DFT results

Task: estimate the LDA result for In<sub>3</sub>Te<sub>4</sub> (R-3m, no. 166) (-1.5% [1-100] uniaxial strain).
Answer: cell volume per atom 29.4 A^3/atom

As measured, CdSe (P63mc) has a volume of 28.05 Å³/atom (diffraction).
Q: What does r²SCAN+D4 give for wurtzite CdSe (P63mc)?
A: The cell volume per atom is 28.5 A^3/atom.

Measurements on Cu3AsS4 (Pmn21) find a volume of 18.27 Å³/atom (diffraction).
Task: estimate the r²SCAN result for tetragonal Cu<sub>3</sub>AsS<sub>4</sub>.
Answer: cell volume per atom 18.1 A^3/atom

Q: What does GGA-PBEsol give for Sc<sub>2</sub>MoAl<sub>3</sub> (R-3m, no. 166)?
A: The cell volume per atom is 17.7 A^3/atom.

In the lab, K4BeAs2 (R-3m) shows a volume of 34.33 Å³/atom (diffraction).
Task: estimate the r²SCAN result for K<sub>4</sub>BeAs<sub>2</sub> (R-3m, no. 166).
Answer: cell volume per atom 34.3 A^3/atom

Task: estimate the r²SCAN result for Ca<sub>4</sub>N<sub>2</sub>ClI (P-6m2, no. 187).
Answer: cell volume per atom 20.9 A^3/atom

Q: What does LDA give for BaN<sub>6</sub> (Fddd, no. 70) (remark: doubtful: it relaxed to a cell whose proportions differ from the given one's by over 8%)?
A: The cell volume per atom is 15.9 A^3/atom.

Task: estimate the HSEsol result for PdPt<sub>7</sub>In<sub>4</sub> (P-1, no. 2).
Answer: cell volume per atom 16.2 A^3/atom